According to HSE06, Ir2Nb2Sr in I4/mmm has a density of states within about 0.2 eV of the Fermi level of 0.443 states/eV per atom, a shear modulus (Hill average) of 59.22 GPa, a Young's modulus (Hill average) of 156.4 GPa, an elastic constant C11 of 252.4 GPa, an elastic constant C12 of 123.2 GPa and an elastic constant C13 of 99.91 GPa. At the GFN1-xTB (tight binding) level, PbSiGe6 in I-4 (+3% (001) biaxial strain, out-of-plane dimension fixed) (remark: without LO-TO splitting) shows a highest zone-center phonon of 236 cm-1. At the TPSS level, Ga2BAs3 in Imm2 shows a theoretical band gap of 0.6 eV. According to HSE06, Mg2SiS4 in Fd-3m has a theoretical band gap of 2.2 eV. At the LDA level, wurtzite H4NF (P = 9 GPa) shows a volume of 7 Å³/atom. Measurements on H4NF (P63mc) at ambient pressure find a volume of 10.17 Å³/atom (diffraction). At the vdW-DF2 level, WSi2C3 in Imm2 ([001] axis strained uniaxially by +1.5%) shows a volume of 12 Å³/atom. According to vdW-DF-cx, HfZrSn2Se8 in P-1 has a density of states within about 0.4 eV of the Fermi level of 0.299 states/eV per atom. At the evGW0@r2SCAN level, tetradymite-type Sb2SeTe2 (+2.25% shear, axes [1-100] and [0001]) shows a theoretical smallest direct gap of 0.309 eV. Experimentally, unstrained Sb2SeTe2 (R-3m) has a band gap of 0.34 eV (296 K, optical transmission). According to PET-OMAD-S (machine-learned potential), Nb3Ti3Si4 in Amm2 has a bulk modulus of 159 GPa. According to PET-OMat-S+D3(BJ) (machine-learned potential), Ga5InP6 in P3m1 has a bulk modulus of 77 GPa. At the PET-MAD-S 1.6 (machine-learned potential) level, AlGaInBN4 in I-4 shows a formation energy of -0.7 eV/atom. At the HSE06 level, Ni2LaCaSi4 in Amm2 (under biaxial strain of +3% in the (100) plane) shows a theoretical band gap of 0.0 eV. At the HSE06 level, barium oxide (BaO) in P42/mnm shows a theoretical smallest direct gap of 3.072 eV. When BaO (NaCl type, Fm-3m) is measured, the smallest direct gap is 3.98 eV (single crystal, 2 K, direct gap at X point). According to r2SCAN+SOC, VMgO3 in Cmcm ([001] axis strained uniaxially by -1%) has a largest spin moment on one atom of 1.018 μB and a largest orbital moment on one atom, in size of 0.010 μB. At the rSCAN level, AlPt in P3m1 shows a density of states within about 0.2 eV of the Fermi level of 0.347 states/eV per atom. According to LDA, AlCu5 in Cmmm (remark: doubtful: it includes the strain energy of another functional's geometry) has a formation energy of -0.1 eV/atom.